TiPO4 (Cmcm): theory against experiment

Volume
- calculated, SOGGA11: 11.45 Å³/atom
- calculated, DFT (r2SCAN): 10.71 Å³/atom
- calculated, DFT-PBE: 11.08 Å³/atom
- calculated, DFT-PBEsol: 10.63 Å³/atom
- calculated, PET-OMAD-S (machine-learned potential): 10.62 Å³/atom
- measured: 11.09 Å³/atom (diffraction)

Bulk modulus
- calculated, DFT-PBEsol: 120.7 GPa
- measured: 72 GPa (single crystal, room-temperature X-ray diffraction under pressure)